{"compound": "BePb₂SSe₂", "space_group": "I4mm, no. 107", "method": "HSE06 hybrid DFT", "theoretical energy band gap [eV]": 0.51}
{"compound": "LaYGeN2O2", "space_group": "P3m1", "method": "MACE-MPA-0 (machine-learned potential)", "remark": "doubtful: the cell is unstable against strain in DFT", "bulk modulus B [GPa]": 106}
{"compound": "PtSrF₆", "space_group": "Fm3̄m, no. 225", "system": "under biaxial strain of +4.5% in the (001) plane, other dimensions fixed", "method": "r2SCAN meta-GGA", "theoretical energy band gap [eV]": 2.91}
{"compound": "ZnZrF6", "space_group": "P-31c", "system": "on the lattice of ZnTiF6", "method": "HSE06 hybrid DFT", "theoretical lowest direct band-gap energy E_dir [eV]": 8.374}
{"compound": "zinc orthosilicate-II", "system": "-1% uniaxial deformation along [001]", "method": "GGA-PBEsol", "ΔE vs. the undeformed cell [meV atom⁻¹]": 0.308, "uniaxial stress (tension positive) [GPa]": -0.796}
{"compound": "HgCaAs", "space_group": "P6₃/mmc, no. 194", "method": "vdW-DF2", "average DOS within approximately ±0.2 eV of the Fermi level [states/eV per atom]": 0.470}
{"compound": "CuYS₂", "space_group": "C2/m, no. 12", "method": "HSE06 hybrid DFT", "theoretical energy band gap [eV]": 2.55}
{"compound": "GaYBr₆", "space_group": "Fm3̄m, no. 225", "method": "HSE06 hybrid DFT", "theoretical energy band gap [eV]": 1.99}
{"compound": "NiPt₂Rh₃", "space_group": "C2/m, no. 12", "method": "r2SCAN meta-GGA", "calculated density [g/cm^3]": 15.07, "average distance from each atom to its closest neighbor [Å]": 2.646, "cell parameter a [Å]": 11.71, "lattice parameter b [Å]": 2.710, "c lattice constant [Å]": 5.397, "interaxial angle β in the conventional cell [degrees]": 102.7}
{"compound": "cubic caesium cadmium chloride", "method": "GGA-PBEsol", "Poisson's ratio (Voigt–Reuss–Hill average)": 0.303, "aggregate compressional wave velocity V_P [km s⁻¹]": 3.745, "v_t (polycrystal) [km s⁻¹]": 1.992, "Debye temperature from elastic constants [K]": 218.1}
{"compound": "C6H6N2O4S", "space_group": "Cc", "method": "SevenNet-0+D3(BJ) (machine-learned potential)", "mean atomic volume [Å³ per atom]": 10.3, "experiment": "volume = 10.65 Å³/atom (291 K, diffraction)"}
{"compound": "TaAlSe₄", "space_group": "P2/m, no. 10", "method": "HSE06+D3(BJ)", "remark": "doubtful: it includes the strain energy of another functional's geometry", "formation energy from the elements [eV/atom]": -0.79}
{"compound": "NbTaCr₂C₄", "space_group": "R3m, no. 160", "system": "ordered R3m structure with 30% unlike-atom pairs", "method": "PET-OMat-S (machine-learned potential)", "v_t (polycrystal) [km s⁻¹]": 4.121, "Debye temperature from elastic constants [K]": 630.4}
{"compound": "orthorhombic silicon monophosphide", "method": "HSE06+D3(BJ)", "theoretical lowest direct band-gap energy E_dir [eV]": 2.009, "experiment": "band gap = 1.71 eV"}
{"compound": "Cr₃Hf₂Si", "space_group": "P6₃/mmc, no. 194", "method": "MACE-MPA-0 (machine-learned potential)", "formation energy from the elements [eV/atom]": -0.36}
{"compound": "CrCs₂ClBr₅", "space_group": "I4mm, no. 107", "system": "(001) biaxial strain, ε = -1.2%", "method": "r2SCAN meta-GGA", "total magnetic moment per atom [μB per atom]": 0.23}